First-principles data

Task: estimate the TPSS result for N1 Ti1 W2 in P4/nmm.
Answer: calculated bandgap 0.00 eV

Q: What does HSE06 give for MgO in Fm-3m?
A: The calculated bandgap is 6.56 eV.
Experimentally, it has a band gap of 7.8 eV.

Q: What does optB88-vdW give for Ge1 Hf1 Ru1 in P-6m2?
A: The calculated bandgap is 0.00 eV.

Task: estimate the evGW0@r2SCAN result for Ag1 Cu1 O3 in P2 (2 + 2 superlattice).
Answer: calculated bandgap 1.14 eV

Task: estimate the rSCAN result for Co1 Mo1 Ni2 in P4/mmm.
Answer: calculated bandgap 0.00 eV

Q: What does HSE06 give for As1 Ge1 Mg1 Sb1 in P-4 (2 + 2 superlattice)?
A: The calculated bandgap is 1.16 eV.

Q: What does rVV10 give for Mo1 Se4 Zr1 in Cm?
A: The calculated bandgap is 0.00 eV.

Task: estimate the HISS result for LaVN2 in P4/mmm.
Answer: calculated bandgap 0.00 eV